* Rb2TlPO4 (Imm2): r²SCAN volume 18.9 Å³ per atom
* IrGe (P21/c): HSE12s volume 14.8 Å³ per atom [measured: IrGe (Pnma): volume = 15.37 Å³/atom (diffraction)]
* Rb₃VTe₄ (I-43m, no. 217): HSE volume 43.0 Å³ per atom
* C₁₂H₁₂N₂Te₂ (P-1, no. 2), external pressure of 6 GPa: r2SCAN+D3(BJ) volume 8.9 Å³ per atom [measured: C12H12N2Te2 (P-1) at ambient pressure: volume = 11.63 Å³/atom (93 K, diffraction)]